Calculations on PCl₆ [I4/m] with r²SCAN+D4 yield a density ρ of 1.62 g/cc and a signed distance to the hull of all other phases (positive above) of 116 meV atom⁻¹.
Calculations on Bi₂O₃ [P2₁3] with r²SCAN+rVV10 yield a net magnetization of 0.00 μB per atom.
Calculations on K₂NiIO₆ [P1] with r²SCAN+U yield an atomic volume of 14.3 Å³/atom.
With DFT-r2SCAN, we obtain for Ba₂Cu₃O₄Br₂ [I4/mmm] an atomic volume of 20.7 Å³/atom. Experiment gives it a volume of 20.31 Å³/atom (diffraction).
With DFT-r2SCAN, we obtain for CeNi2Zn [R-3m] a density ρ of 8.74 g/cc, a cohesive energy of 4.02 eV atom⁻¹ and a density of states at the Fermi level of 0.88 per eV per atom.
Calculations on Cs₄RaNp₃O₁₂ [Amm2] with r²SCAN+rVV10 yield a largest atomic magnetic moment of 0.95 μ_B, a magnetization of 0.00 T and an energy of the lowest non-ferromagnetic order relative to the ferromagnetic state of -13 meV per magnetic atom.
With an optimally tuned hybrid (PBE-based, with a spin-orbit correction), we obtain for CuAlTe₂ [I4̄2d] a computed smallest vertical gap minus fundamental gap at the optimally tuned hybrid level of 0.02 eV.
Calculations on Y2CoPa4O14 [C2/m] with r²SCAN+U yield a density ρ of 8.67 g/cc.
With DFT-r2SCAN, we obtain for Zr₅Ge₃Si [P6₃/mcm] (remark: the crystal is unstable) an exothermicity of the H₂ uptake reaction of 2.66 eV per molecule.
With DFT-HSE06, we obtain for Cs₂NaAcI₆ [P2₁/c] a computed band gap of 4.45 eV.
With r²SCAN+U, we obtain for Ba₂CoO₃ [C2/c] a net magnetization of 0.00 μB per atom.
Calculations on ZnCo₂F₆ [P4₂/mnm] with r²SCAN+U yield an atomic volume of 11.6 Å³/atom.
Calculations on SbOBr [P4/nmm] with r²SCAN+D4 yield a net magnetization of 0.00 μB per atom.
With r²SCAN+rVV10, we obtain for PbBi₂Se₄ [R3̄m] an atomic volume of 29.0 Å³/atom.
With DFT-PBE, we obtain for K₄Fe₃F₁₂ [R3̄m] an enthalpy of formation of -2.47 eV atom⁻¹.
With r²SCAN+U, we obtain for NiSnWO6 [P312] an enthalpy of formation of -1.76 eV atom⁻¹.
Calculations on CaRu2O6 [Pmn21] with DFT-r2SCAN yield a net magnetization of 0.00 μB per atom.
With r²SCAN+rVV10, we obtain for HgTh2N2S2 [C2/m] a G of 41.8 GPa and a tensile modulus of 107 GPa.
With DFT-PBE, we obtain for Cs₄Cu₃F₈ [Immm] a net magnetization of 0.00 μB per atom.
With r²SCAN0, we obtain for Be₂ZrF₈ [I4/m] a computed smallest valence-to-conduction band separation at the same k-point of 9.23 eV, a density ρ of 3.06 g/cc and a signed distance to the hull of all other phases (positive above) of 72 meV atom⁻¹.
With DFT-PBE, we obtain for MnPtAu2 [I4/mmm] an enthalpy of formation of -0.13 eV atom⁻¹.
With the learned potential PET-OMATPES, at its own relaxed structure and not DFT's, we obtain for MnNb₂VO₆ [R3] a mean atomic volume of the MLFF-optimized structure of 11.44 Å³/atom, a ML-potential energy of formation for structures optimised with the same potential of -2.395 eV atom⁻¹ and an energy relative to competing phases from a machine-learning potential at its own optimized geometries of 70 meV atom⁻¹.
With r²SCAN+U, we obtain for Cs₁₂Fe₂Mo₃O₁₈ [Cm] an enthalpy of formation of -1.94 eV atom⁻¹.
With DD-RSH-CAM with spin-orbit coupling, we obtain for ordered Sn₀.₅Ge₀.₅Se [Pmc2₁] a computed band gap of 1.04 eV.